Simulation summary

crystal, symmetry, system, theory, volume [Å³/atom], observed
AlVO4, Fd-3m, -, HSE, 10.8, -
rhombohedral boron nitride, -, +2% uniaxial strain along [11-20], GFN1-xTB (tight binding), 9.4, unstrained BN (F-43m): volume = 5.91 Å³/atom (diffraction)